Simulation summary

Calculations on TiSiC2 in P3m1 (P3m1 site ordering, fraction of unlike pairs = 38%) with GGA-PBEsol (remark: doubtful: it includes the strain energy of another functional's geometry) yield a formation energy from the elements of -0.12 eV per atom.

With GGA-PBE, we obtain for MgCd2SSe2 in Imm2 a bulk modulus B0 of 48 GPa.

With r2SCAN+rVV10, we obtain for TaPt2Te6 in C2/m (at p = 4.5 GPa) a density of states N(E) averaged over approximately EF ± 0.2 eV of 0.441 states/eV per atom.

With PET-OMAD-S (machine-learned potential), we obtain for In6P5As in Pm (ε_biax = +2% in the (001) plane) a cell volume per atom of 26.6 Å3/atom.

With MACE-MPA-0 (machine-learned potential), we obtain for B2NP in Cm a lowest q = 0 optical phonon frequency ν_opt (minus sign if imaginary) of 218.6 cm-1.

With HSE06@PBE, we obtain for SbAlO3 in P4mm (at 0.5 GPa) a theoretical E_gap of 2.16 eV.

Calculations on B2 CoFe in Pm-3m with GGA-PBEsol yield a density of 8.689 g/cm3, a mean nearest-neighbour (NN) spacing of 2.424 Å, an a-axis length of 2.799 Å and a closest interatomic contact involving cobalt of 2.424 Å. In experiments on it, the density is 8.23 g/cm³ (wairauite, calculated from X-ray cell) and a = 2.86 Å (wairauite).

Calculations on Sc4AlN5 in C2/m (ε_biax = -2% in the (010) plane) with PET-OMat-S (machine-learned potential) yield a cell volume per atom of 10.6 Å3/atom.

With GGA-PBE, we obtain for orthorhombic MgSiN2 (ε_biax = +0.5% in the (010) plane) a theoretical E_gap of 3.94 eV. In experiments on unstrained MgSiN2 (wurtzite-type superstructure, orthorhombic, Pna21), the band gap is 5.6 eV (powder, X-ray absorption and emission spectroscopy).

With GGA-PBEsol, we obtain for Si3Ge3N8 in Pm a cell volume per atom of 11.5 Å3/atom.

With r²SCAN, we obtain for a sheet of MoTe2 (+4.5% uniaxial strain in its plane, at right angles to a shortest lattice vector, other dimensions held) an electron affinity of 4.22 eV.

With DFT-LDA, we obtain for HfZrS2Se2 in P3m1 (ε_biax = +2.4% in the (0001) plane) an average electron effective mass of 0.59 m0.

With GGA-PBEsol, we obtain for TaCrN2 in P4/mmm (ε_biax = +4.5% in the (001) plane) an out-of-plane strain normal to (001) of -1.491 %.

With GGA-PBEsol, we obtain for a sheet of Hg2PBr a mean nearest-neighbour (NN) spacing of 2.559 Å, a thickness t measured between outermost atomic centres of 3.958 Å, an a-axis length of 4.308 Å and an avg. 1NN shell distance (Hg site) of 2.478 Å.

With MS2, we obtain for CdRuP2 in R3m an avg. Fermi velocity vF of 3.648 10⁵ m/s.

Calculations on TaNbN2 in Imm2 (ε_biax = -3% in the (100) plane) with GGA-PBEsol yield an a-axis length of 2.989 Å, a lattice parameter b of 5.558 Å, a lattice constant c of 4.922 Å, a density of 12.26 g/cm3, a mean nearest-neighbour (NN) spacing of 2.163 Å and a minimum first-shell distance around N of 2.163 Å.